DFT results

thallium cadmium titanium sulfide Tl2CdTiS4 (space group No. 121)
functional: TM
computed minimum direct band gap: 1.792 eV

monoclinic Ba2BiTaO6
functional: GLLB-SC
remark: doubtful
m_h* (harmonic average over directions): 0.464 m_0

alpha-B (space group R-3m), +2.4% biaxial strain in the (11-20) plane
functional: DFT (PBEsol)
electron effective mass m*: 0.61 m_0
expt.: unstrained B (β-rhombohedral, R-3m): electron mass = 4.5 m_e

kesterite CZSiS, with the lattice vectors of Cu2ZnGeS4
functional: AM05
electron effective mass m*: 0.20 m_0

manganese germanium nitride (MnGeN2) (space group No. 194)
functional: DFT (r2SCAN)
mean atomic volume: 10.7 A^3/atom

Ba2AgLiTe2F2 (space group No. 115), +4.5% shear, axes [001] and [100]
functional: DFT (LDA)
computed band gap: 1.79 eV

SnPb5Se5Te (space group No. 156)
functional: HSE12s
computed minimum direct band gap: 0.619 eV

Mo-Pt-Co compound MoPtCo (space group No. 11)
functional: DFT (LDA)
net magnetization: 0.11 μB per atom

Zr-Tl-Al compound ZrTlAl2 (space group No. 123)
functional: DFT (r2SCAN)
mean atomic volume: 19.3 A^3/atom

magnesium manganese mercury telluride MgMn2Hg2Te5 (space group No. 8)
functional: PBEsol+DMFT
largest persistent d-electron local moment in the paramagnet: 4.813 μB
largest equal-time local magnetic moment of any d shell: 4.833 μB

FeMgIn3 (space group Pm-3m)
functional: PET-OMat-S (machine-learned potential)
remark: not the ground state
B_0: 44 GPa

Ca4Sb2S (space group I-42d), -0.5% biaxial strain in the (001) plane
functional: DFT (r2SCAN)
E_strain: 0.508 meV/atom
mean biaxial stress (tension positive): -0.512 GPa

W-Ru-Ni compound W2Ru5Ni (space group No. 38), (001) plane strained biaxially by -1%
functional: hybrid DFT (HSE06)
DOS within ~0.2 eV of E_F: 0.409 states/eV per atom

Hf2VS5Te (space group No. 156)
functional: r2SCAN+rVV10
ΔH_f: -1.40 eV/atom

CrPSe3 (space group No. 12)
functional: rev-vdW-DF2
DOS within ~0.2 eV of E_F: 0.375 states/eV per atom
spin polarisation of the electronic states near the Fermi level: -6.31 %
largest local magnetic moment (spin contribution): 2.748 μB

Ag4SnSiS2Te4 (space group No. 8), under uniaxial strain of +3.6% in the [010] direction, other dimensions fixed
functional: r2SCAN-L
computed band gap: 0.26 eV

La-Y-Cd compound LaY4Cd5 (space group No. 123)
functional: hybrid DFT (HSE06)
computed band gap: 0.00 eV

Mn2CdGa (space group P4/mmm)
functional: SevenNet-l3i5 (machine-learned potential)
ΔH_f: 0.09 eV/atom

CaZrSeO6 (space group No. 149), (11-20) plane strained biaxially by +0.8%
functional: hybrid DFT (HSE06)
electron effective mass m*: 0.57 m_0

Cr-Ga compound Cr3Ga2 (space group No. 127)
functional: MACE-MPA-0 (machine-learned potential)
remark: not the ground state
lowest zone-centre optic mode frequency (negative when imaginary): -83.23 cm^-1

C9H5F3MoO3 (space group No. 1)
functional: rVV10
mean atomic volume: 11.7 A^3/atom
expt.: volume = 12.06 Å³/atom (123 K, diffraction)

lanthanum platinum arsenide LaPtAs (space group No. 109)
functional: DFT (PBEsol)
remark: without LO-TO splitting
highest optical phonon frequency at Γ: 239 cm^-1

trilithium niobate (Li3NbO4) (space group No. 121)
functional: DFT (PBEsol)
remark: doubtful
m_h* (harmonic average over directions): 2.192 m_0

cobalt lanthanum manganese oxide CoLa2MnO6 (space group No. 148)
functional: MACE-MPA-0 (machine-learned potential)
Hill shear modulus: 45.57 GPa
aggregate Young's modulus Y (VRH): 125.1 GPa
C11: 245.2 GPa
C12: 150.4 GPa
C13: 107.1 GPa
C33: 251.4 GPa